First-principles data

Formula & Symmetry & Case & experiment & Method & Remark & Result \\
\hline
Ta$_2$Mo$_2$O$_{11}$ & R$\bar{3}$m & - & - & SevenNet-l3i5+D3(BJ) (machine-learned potential) & - & mean atomic volume 16 Å^3/atom \\
Ti$_2$SnO$_6$ & C2 & (001) in-plane biaxial strain of -1% & - & PET-OMat-S (machine-learned potential) & - & mean atomic volume 20 Å^3/atom \\
CoPt$_2$Ni$_3$Si$_6$ & P4mm & (001) in-plane biaxial strain of -1% & - & PW91 & - & density of states within about 0.4 eV of the Fermi energy 0.272 states/eV per atom \\
CuAlCl$_4$ & P2/m & +1.2% strain applied along the [100] axis & - & PBE+D3(BJ) & - & longest Cu–neighbour distance in the first coordination sphere 2.626 angstrom; mean transverse strain ε$_{trans}$ -0.054 % \\
InScAl$_2$N$_4$ & P3m1 & - & - & DFT-PBE & - & computed lowest direct bandgap 1.619 eV \\
SnSi$_3$ & R3m & in the GeSi$_3$ lattice & - & PET-OMat-S (machine-learned potential) & - & min. optical phonon freq. at Γ (imag. as negative) 40.34 cm^-1 \\
MgPb & Pmma & (001) in-plane biaxial strain of +3% & - & DFT-r2SCAN & - & mean atomic volume 26 Å^3/atom \\
TaW$_7$ & P2/m & - & - & WC & - & computed VBM–CBM gap 0.0 eV \\
CaHBr & P6$_3$/mmc & - & - & DFT-PBE & - & min. optical phonon freq. at Γ (imag. as negative) 69.48 cm^-1; one-third of the trace of the high-frequency dielectric tensor 4.178 \\
Au & Fm-3m & - & shear modulus = 27 GPa (polycrystal, pure, annealed), Young's modulus = 78.5 GPa (fcc, hard-drawn metal), C11 = 186 GPa (fcc), C12 = 157 GPa (single crystal, 298 K, adiabatic), C44 = 42 GPa (fcc), Poisson's ratio = 0.42 (hard drawn) & PET-MAD-S 1.6 (machine-learned potential) & - & G$_{VRH}$ 22.07 GPa; Hill-averaged Young's modulus 62.33 GPa; elastic constant C$_{11}$ 140.4 GPa; elastic constant C$_{12}$ 106.7 GPa; elastic constant C$_{44}$ 26.44 GPa; Hill-averaged Poisson ratio 0.412 \\
BiSb$_5$Se$_9$ & - & ultrathin sheet, uniaxially strained in-plane by +1.6%, normal to a shortest lattice vector & - & LAK & - & E$_{vac}$ − E$_{VBM}$ 5.5 eV \\
AlIn$_2$GaAs$_4$ & P$\bar{4}$2m & +0.8% strain applied along the [001] axis & - & DFT-PBEsol & doubtful: the gap is so narrow that the bands may be inverted & m$_e$* 0.02 m0 \\
Pb$_5$SSe$_4$ & I4/mmm & (110) in-plane biaxial strain of -2.25% & - & MACE-MPA-0 (machine-learned potential) & - & energy relative to the unstrained structure 11.45 meV per atom; mean biaxial stress (tension positive) -2.932 GPa \\
LiHf5 & P-62m & - & - & DFT-PBEsol & - & density of states within about 0.2 eV of the Fermi energy 1.119 states/eV per atom \\
NbWS$_2$Se$_2$ & P$\bar{6}$m2 & (0001) in-plane biaxial strain of +1% & - & GFN1-xTB (tight binding) & - & density of states within about 0.2 eV of the Fermi energy 0.807 states/eV per atom; energy relative to the unstrained structure 1.327 meV per atom; mean biaxial stress (tension positive) 1.316 GPa \\
zincblende CdSe & - & - & CdSe (P63mc): volume = 28.05 Å³/atom (diffraction) & DFT-PBEsol & - & mean atomic volume 28 Å^3/atom \\
Ba$_4$FeNiO$_8$ & Pc & - & - & CHGNet 0.3.0 (machine-learned potential) & - & G$_{VRH}$ 15.69 GPa; Hill-averaged Young's modulus 42.17 GPa; Hill-averaged Poisson ratio 0.344; longitudinal acoustic velocity (polycrystalline average) 3.522 km s⁻¹; polycrystalline transverse sound velocity 1.717 km s⁻¹; Debye temperature derived from elastic moduli 220.6 K \\
GaN5O14 & I-4 & - & GaN5O14 (C2): volume = 12.78 Å³/atom (173 K, diffraction) & MACE-MPA-0+D3(BJ) (machine-learned potential) & - & mean atomic volume 14 Å^3/atom \\
HfTi$_3$Si$_2$Ge$_2$ & Pm & -2.4% strain applied along the [100] axis & - & DFT-r2SCAN & - & computed VBM–CBM gap 0.0 eV \\
Ti$_2$TaC$_2$Si & P6$_3$mc & (0001) in-plane biaxial strain of +0.75% & - & DFT-PBE & - & unit-cell parameter a 3.116 angstrom; c lattice constant 17.73 angstrom; density 7.326 g/cm³; ⟨d$_{NN}$⟩ 2.239 angstrom; minimum first-shell distance around Ti 2.115 angstrom; longest Ti–neighbour distance in the first coordination sphere 2.207 angstrom \\
PbTiCl6 & R3 & - & - & rev-vdW-DF2 & - & unit-cell parameter a 6.797 angstrom; density 3.531 g/cm³; ⟨d$_{NN}$⟩ 2.418 angstrom; minimum first-shell distance around Cl 2.339 angstrom; longest Cl–neighbour distance in the first coordination sphere 2.380 angstrom \\
layered LiCoO2 & R-3m & - & bulk modulus = 141 GPa (layered rhombohedral (O3), powder, 300 K, high-pressure synchrotron XRD) & DFT-PBEsol & - & B$_0$ 161 GPa \\
BiAlO3 & I4/mcm & at 16 GPa & - & DFT-PBEsol & - & mean atomic volume 10 Å^3/atom \\
CdSn$_3$O$_4$ & P4mm & - & - & PBEsol+D3(BJ) & - & computed VBM–CBM gap 0.3 eV \\